Simulation summary

compound	space group	case	method	remark	result	observed
Mg5Ta3N8	R-3m	neutral Ta vacancy, 32-atom cell	BEEF-vdW	-	electronic density of states near the Fermi level (within about 0.4 eV) 0.306 states/eV per atom	-
cubic barium zirconate	-	-	hybrid DFT (HSE06)	-	computed widest gap in the density of states around E_F 4.751 eV; computed ε(lowest unoccupied) − ε(highest occupied) 4.751 eV	band gap 5.0 eV (perovskite, powder, optical spectroscopy)
YAgW2O8	C2/m	neutral oxygen vacancy (site 4 of 5), 24-atom cell	DFT (r2SCAN)	-	total magnetization of the cell 2 Bohr magnetons; max. atomic spin moment m_s 0.596 Bohr magnetons	-
CrPt3	P63/mmc	-	PBEsol+DMFT	-	largest local d moment surviving at long times in the paramagnet 3.579 Bohr magnetons; largest instantaneous d-shell magnetic moment 3.812 Bohr magnetons	-
Ti2TaFe	I4/mmm	-	MACE-MPA-0 (machine-learned potential)	-	V/N 15.6 Å³ per atom	-
Ge2Sb4STe7	Cm	neutral tellurium vacancy (site 5 of 7), 42-atom cell, from the pure elements	DFT (LDA)	doubtful: it includes the strain energy of another functional's geometry	energy of formation 2.00 eV	-
Sr2Sb2Te	I4/mmm	(100) surface, 8.6 Å film	DFT (r2SCAN)	-	surface energy per unit area 0.45 J/m2	-
Au3Ag2BiIn2	Fmmm	-	HISS	-	electronic density of states near the Fermi level (within about 0.4 eV) 0.249 states/eV per atom	-
MgHg2Zn2Te5	I-4m2	(100) surface, 6.7 Å film	DFT (r2SCAN)	-	ionisation energy 5.15 eV	-
LaPt3Cu2	P6/mmm	neutral platinum self-interstitial, 36-atom cell, from the pure elements	DFT-PBEsol	-	energy of formation 0.83 eV	-
Ca2Pt2SiGe	P21	-	DFT (r2SCAN)	-	D_calc 7.234 g/cc; ⟨d_NN⟩ 2.593 Å; cell parameter a 6.398 Å; lattice parameter b 6.389 Å; cell parameter along the c axis 6.414 Å; β (conventional cell) 90.22 deg	-
Ge5S2SeTe2	Cm	(010) surface, 5.9 Å film	MS-PBEl	-	ionisation energy 4.74 eV	-
RbK2Bi	P-6m2	Ba substituting for K (next to 3 Bi and 6 K), 1 in 12	r2SCAN+D3(BJ)	doubtful: the moment doesn't fit the electron count, so bands are partly filled on this k-mesh	total magnetization of the cell 0.750 Bohr magnetons; max. atomic spin moment m_s 0.123 Bohr magnetons	-
ScAu	-	(110) film, about 14 Å thick, with Mn for the outermost Sc	DFT (r2SCAN)	-	work function Φ 4.07 eV	-
MgCdSSe	P4/mmm	(110) surface, 10.9 Å film	HISS	doubtful: this k-mesh is coarse for a metal	electron affinity (EA) 4.36 eV	-
Ba2Ag4InSn3	C222	cadmium on the tin site (5-fold site), 1 in 9	DFT (LDA)	-	electronic density of states near the Fermi level (within about 0.4 eV) 0.493 states/eV per atom	-
SrHOBr	P63mc	(11-20) surface, 10.4 Å film	hybrid DFT (HSE06)	-	computed electronic band gap 5.47 eV	-
Sr2LaF8	Immm	(001) surface, 6.1 Å film	hybrid DFT (HSE06)	-	electronic density of states near the Fermi level (within about 0.2 eV) 0.385 states/eV per atom	-
LaCoPdP2	P4/nmm	-	r2SCAN+rVV10	-	electronic density of states near the Fermi level (within about 0.2 eV) 0.380 states/eV per atom	-
Cu5Si10Ge2P13	Cm	far pair	DFT (LDA)	doubtful: it includes the strain energy of another functional's geometry	E(pair) − E(isolated defects) -0.308 eV	-
LaScTiIr2	I-4m2	-	AM05	-	electronic density of states near the Fermi level (within about 0.4 eV) 0.911 states/eV per atom	-
CrRh3	P-6m2	copper on the rhodium site (next to 3 Cr and 9 Rh), 1 in 27	DFT (r2SCAN)	-	substitutional energy 0.79 eV	-
CrFe2Ga	F-43m	-	MACE-MPA-0 (machine-learned potential)	-	V/N 12.6 Å³ per atom	CrFe2Ga (Fm-3m): volume 12.35 Å³/atom (diffraction)
L12 TiRh3	-	chromium on the titanium site, 1 in 8	hybrid DFT (HSE06)	-	electronic density of states near the Fermi level (within about 0.4 eV) 0.475 states/eV per atom	-
La3Ga3Ge	Imm2	neutral Ge vacancy, 35-atom cell, from the pure elements	DFT-PBEsol	-	energy of formation 2.56 eV	-
Mo2GaC MAX phase	-	tin on the gallium site, 1 in 8	r2SCAN+D3(BJ)	-	electronic density of states near the Fermi level (within about 0.4 eV) 0.559 states/eV per atom	-
NbMoS4	Cm	sheet, 1 layer	r2SCAN+rVV10	-	work function Φ 6.19 eV	-
Ca4InSb	P4/mmm	neutral indium vacancy, 24-atom cell	sX-LDA	-	electronic density of states near the Fermi level (within about 0.4 eV) 0.473 states/eV per atom	-
Ni6ZnGa8	R-3	-	DFT-PBEsol	-	lowest zone-center optical phonon frequency (negative if imaginary) 80.68 cm^-1	-
Sc5Ge3	P63/mcm	-	vdW-DF3-opt1	-	electronic density of states near the Fermi level (within about 0.4 eV) 0.683 states/eV per atom	-
V4HfTiO10	Amm2	-	hybrid DFT (HSE06)	-	cell parameter a 10.06 Å; lattice parameter b 3.757 Å; cell parameter along the c axis 9.977 Å	-
TiNbCo4Al2	P-4m2	neutral antisite aluminum on the titanium sublattice, 32-atom cell, from the pure elements	DFT (r2SCAN)	-	energy of formation -0.17 eV	-